- mackinawite (FeS): HSE06 calculated band-gap energy 0.0 eV; vs measured: FeS (hexagonal troilite, P-62c): band gap 0.04 eV
- In4Te2SeS in P3m1, No. 156: PBEsol0 calculated band-gap energy 1.3 eV
- Al3GaN4 in P3m1, No. 156, at 1.5 gigapascals: HSE06@PBE calculated band-gap energy 4.5 eV; vs measured: Al3GaN4 (alloy, P63mc): band gap 5.2 eV (film, doped, 295 K, photoluminescence)
- Al2PSb in P-4m2: HSE06@PBE calculated band-gap energy 1.2 eV
- Ge4SSe2Te in Pm, +3% uniaxial strain along [010]: GLLB-SC calculated band-gap energy 1.0 eV
- W2Mo2Se3Te5 in P3m1, No. 156, under uniaxial strain of +2% in the [0001] direction: rev-vdW-DF2 calculated band-gap energy 0.4 eV
- cubic CaTiO3 in Pm-3m, No. 221: r2SCAN calculated band-gap energy 2.3 eV; vs measured: CaTiO3 (orthorhombic, Pnma): band gap 3.6 eV
- tetragonal ZrO2: GW (G0W0@PBE) calculated band-gap energy 5.5 eV; vs measured: band gap 5.8 eV (tetragonal)
- Zr2TaNbN4 in P2/m, No. 10, at 8 gigapascals: PBE calculated band-gap energy 0.0 eV
- ZnCr2S4 in Fd-3m, on the lattice of CdCr2S4: r2SCAN calculated band-gap energy 1.2 eV
- NaLiBa2Sb2 in P-62m, No. 189, keeping the NaLiBa2Bi2 lattice: HSE06@PBE calculated band-gap energy 1.5 eV
- CaMg2As2 in P-3m1, No. 164, +1.6% (0001) biaxial strain, out-of-plane dimension fixed: PBE+D4 (remark: doubtful: the cell isn't fully relaxed) calculated band-gap energy 1.3 eV
- NaMgP in P6_3mc, No. 186, +1.5% (0001) biaxial strain: HSE06@PBE calculated band-gap energy 1.7 eV
- BaFe2NbO6 in R3: PBEsol calculated band-gap energy 0.0 eV
- Na2Hg in I4/mcm, No. 140: LDA calculated band-gap energy 0.0 eV
- WMoS4, two-dimensional crystal: PBEsol calculated band-gap energy 1.8 eV